NaPb$_{2}$PuBr$_{8}$ (P-1) by r²SCAN+rVV10 => theoretical minimum direct band gap 1.06 eV, theoretical band-gap energy (incl. SOC) 0.89 eV
Mg2Hf2Zr (I4/mmm) by r²SCAN => average atomic basin volume of magnesium from Bader analysis 12.8 Å³, average atomic basin volume of hafnium from Bader analysis 33.6 Å³, average atomic basin volume of zirconium from Bader analysis 18.9 Å³
cubic SrHfO3 (Pm-3m) by HSE => theoretical minimum direct band gap 5.65 eV, theoretical band-gap energy (incl. SOC) 5.29 eV, theoretical E$_{g}$^dir (with SOC) 5.47 eV; vs measured: band gap = 6.1 eV (cubic perovskite); SrHfO3 (Pnma): band gap = 6.1 eV (film, spectroscopic ellipsometry)
Pb$_{4}$FeSb$_{3}$O$_{13}$ (R3m) by r²SCAN+U => enthalpy of formation -1.62 eV per atom
RbKPoSe4 (Cm) by HSE => theoretical band gap E$_{g}$ 1.54 eV
Ti$_{6}$O$_{2}$N (Pnnm) by r²SCAN => G-modulus 133 GPa, Young modulus 326 GPa, Poisson coefficient 0.23, volumetric mass density 5.07 g/cc, bulk modulus 199 GPa, A$_{U}$ 0.04
Sc5Ga2Al (I4/mcm) by r²SCAN => average atomic basin volume of scandium from Bader analysis 14.2 Å³, average atomic basin volume of gallium from Bader analysis 29.5 Å³, average atomic basin volume of aluminum from Bader analysis 39.8 Å³
Ag2HgGeTeSe3 (Cm) by r²SCAN+rVV10 => B/G 2.99, speed of sound (longitudinal) 2.88 km s⁻¹, shear wave velocity 1.39 km s⁻¹, Debye velocity 1.56 km s⁻¹, Debye temperature 154 K, minimum lattice contribution to the thermal conductivity 0.35 W/(m K)
K2MnP4O12 (Cc) by r²SCAN+U => enthalpy of formation -2.50 eV per atom
Y$_{4}$CuGa$_{12}$ (Im-3m) by r²SCAN (remark: metallic, and in good metals electrons carry most of the heat) => B/G 1.90, speed of sound (longitudinal) 4.55 km s⁻¹, shear wave velocity 2.53 km s⁻¹, Debye velocity 2.82 km s⁻¹, Debye temperature 317 K, minimum lattice contribution to the thermal conductivity 0.76 W/(m K)
Pd$_{3}$Ag$_{2}$S (P4$_{1}$32) by r²SCAN => density of electronic states at ε$_{F}$ 0.39 per eV per atom
monoclinic Cs2CeCu2Se4 (#12) by r²SCAN+rVV10 => mean atomic volume 27.6 Å3/atom
C$_{12}$H$_{24}$Ca$_{2}$N$_{6}$NiO$_{24}$ (P-1) by r²SCAN+U+rVV10 => energy above the hull (EAH) 239 meV per atom, volumetric mass density 1.99 g/cc
YMo$_{2}$Ge$_{2}$C (P4/mmm) by r²SCAN => bulk modulus 173 GPa
La6CoIr (R-3) by r²SCAN => Co spin moment magnitude (with SOC) 0.26 Bohr magnetons, net spin moment with SOC 0.38 μB per formula unit
Mg8PtCu2 (C2/m) by r²SCAN => electric field gradient (EFG) V$_{zz}$ at copper nuclei 1.35 ×10²¹ V/m², Cu quadrupolar asymmetry parameter η$_{Q}$ 0.73, magnitude of C$_{Q}$(Cu) 7.21 MHz, highest Cu NQR frequency 3.91 MHz